O4Sc5Se in #166 / GGA-PBEsol / elastic constant C33 254.4 GPa / elastic constant C44 102.2 GPa / Poisson's ratio (Hill average) 0.261 / longitudinal speed of sound in a polycrystal 7.502 km/s / transverse speed of sound in a polycrystal 4.268 km/s / elastic Debye temperature 611.7 K
MgHg2S2Se in C2 / AK13 / mean electron effective mass 0.50 electron masses
KAs4N3O6 in P6/mmm / DFT-LDA / formation energy -1.11 eV per atom
carbon dioxide phase III, (010)-plane biaxial strain: +2.25%, cell clamped out of plane / r2SCAN+D3(BJ) (remark: without LO-TO splitting) / highest zone-center phonon frequency 2388 cm⁻¹ [observed: CO2 (alpha-CO2 (cubic), Pa-3): highest zone-centre phonon 2344 cm⁻¹ (film, 65 K, infrared transmission spectroscopy)]
BeCd5Te6 in #156 / r²SCAN / density 5.573 g/cm³ / mean distance to the nearest neighbour 2.743 Å / lattice constant a 4.519 Å / lattice constant c 22.52 Å / mean distance from the Cd site to its 4 nearest neighbours 2.816 Å
InAlTe2 in R-3m / PET-OMAD-S (machine-learned potential) (remark: without LO-TO splitting) / highest zone-center phonon frequency 250 cm⁻¹
Pd6HfGe4 in P-6m2, on the lattice of Ni6HfGe4 / HSE / calculated band gap 0.00 eV
GaLu4Mg3 in #123 / r²SCAN / formation energy -0.21 eV per atom